PBE predicts that trigonal ordered Ga0.5Al0.5Sb [No. 156] (-3% (11-20) biaxial strain) has a volume of 28.9 Å³ per atom. MACE-MPA-0+D3(BJ) (machine-learned potential) predicts that HfSn3S8 [C2/m] (+1.5% biaxial strain in the (100) plane, other dimensions held) has an energy relative to the unstrained cell of 5.537 meV/atom and a mean in-plane stress, positive in tension of 2.566 GPa. Experiment gives TiPbO3 (P4mm) a volume of 12.62 Å³/atom (298 K, diffraction). PBEsol gives tetragonal TiPbO3 [No. 99] a volume of 12.6 Å³ per atom. PBE gives In3GaAs4 [P-43m] a volume of 28.1 Å³ per atom. r2SCAN predicts that orthorhombic CoPd5Ge3 [No. 38] has a density of 10.27 g/cm³, a mean distance to the nearest neighbour of 2.438 Å, a lattice constant a of 3.620 Å, a lattice constant b of 11.33 Å, a lattice constant c of 6.378 Å and a mean distance from the Co site to its 4 nearest neighbours of 2.340 Å. PBEsol predicts that orthorhombic ordered AlAs0.875Sb0.125 [No. 25] has a shear modulus (Hill average) of 37.69 GPa, a Young's modulus (Hill average) of 95.73 GPa, a Poisson's ratio (Hill average) of 0.270, a Vickers hardness (empirical estimate) of 5.691 GPa and a longitudinal speed of sound in a polycrystal of 5.624 km/s. GFN1-xTB (tight binding) gives monoclinic ordered MoS1.25Se0.75 [No. 6] (+1.6% (001) biaxial strain) a hole mass (harmonic mean over directions) of 1.524 m_e. PBE predicts that tetragonal ordered Ge0.5Si0.5O2 [No. 82] (-1% [100] uniaxial strain) has a volume of 15.8 Å³ per atom.